First-principles data

Ba3As2O8 (R-3m) by rSCAN → average volume per atom 15.8 Å³ per atom; vs lab value: volume 15.63 Å³/atom (diffraction)
AlB$_2$NSb$_2$ (#156) by PET-MAD-S 1.6 (machine-learned potential) → bulk modulus 110 GPa
Pt$_3$YbB$_2$ (#191) by r2SCAN (remark: doubtful: two programs disagree under PBEsol) → formation energy -0.72 eV atom⁻¹
NiBaS$_3$ (#194) by HISS (remark: doubtful) → theoretical direct band gap 0.983 eV